DFT results

compound & space group & case & expt. & functional & remark & result \\
\hline
ZrRh3B & Pm-3m & - & - & r²SCAN & - & lowest zone-centre optic mode frequency (negative when imaginary) 123.1 cm^-1 \\
GaAlB2N4 & Cm & - & - & SevenNet-l3i5 (machine-learned potential) & without LO-TO splitting & highest phonon wavenumber at q = 0 (without LO–TO splitting) 964 cm^-1 \\
NaDyS2 & R-3m & +2% biaxial strain in the (11-20) plane, other dimensions held & - & GGA-PBEsol & - & magnetization M 1.25 μB/atom \\
SnB2TiO6 & R-3 & -0.8% biaxial strain in the (11-20) plane & - & MACE-MPA-0 (machine-learned potential) & - & E(ε) − E(0) 0.936 meV/atom; average in-plane normal stress (+ tensile, − compressive) -1.650 GPa \\
CaLaS2 & P4/mmm & - & - & PET-OMAD-S (machine-learned potential) & - & C44 23.53 GPa; Hill-averaged Poisson ratio 0.268; aggregate compressional wave velocity VP 5.274 km s⁻¹; aggregate shear-wave velocity VS 2.968 km s⁻¹; elastic-constant Debye temperature TD 343.4 K \\
ZrGeC2 & P3m1 & - & - & PBEsol on HSE06 bands with spin–orbit coupling & - & electron mobility (directional average, 300 K) 348.8 cm2/V·s; μe in the basal plane at 300 K 512.4 cm2/V·s; c-axis electron mobility at 300 K 21.52 cm2/V·s; hole mobility μh at 300 K (averaged over directions) 29.31 cm2/V·s; 300 K ab-plane hole mobility μh 42.07 cm2/V·s \\
CdGa2S4 & P-42m & - & - & HSE & - & E_form -0.78 eV atom⁻¹ \\
Pd2CuSn4 & R-3m & - & - & r²SCAN & - & volume per atom 20.8 Å^3/atom \\
Y2Cu2Te & P-6m2 & - & - & MACE-MPA-0 (machine-learned potential) & - & volume per atom 23.6 Å^3/atom \\
YPt2Sn & Fm-3m & - & - & HSE & - & lowest zone-centre optic mode frequency (negative when imaginary) 22.82 cm^-1 \\
NaLi3Sn2O6 & P1 & - & - & r²SCAN & - & E_form -1.93 eV atom⁻¹ \\
Pb4HgS3Se2 & R3m & - & - & r²SCAN & without LO-TO splitting & highest phonon wavenumber at q = 0 (without LO–TO splitting) 231 cm^-1 \\
AgAlS2 & P3m1 & -1.6% (11-20) biaxial strain & unstrained AgAlS2 (P3m1): volume = 18.14 Å³/atom (diffraction) & SOGGA & - & volume per atom 17.3 Å^3/atom \\
B3AlP3As & Pmm2 & - & - & GGA-PBEsol & - & bulk modulus K 131 GPa \\
RbAuS & Cmcm & on the lattice of CsAuS & - & DD-RSH-CAM & - & calculated direct gap Eg,dir 3.986 eV \\
Zn7S3Te4 & Imm2 & sheared by +1.5% between the [001] and [100] axes & - & r²SCAN & without LO-TO splitting & highest phonon wavenumber at q = 0 (without LO–TO splitting) 322 cm^-1 \\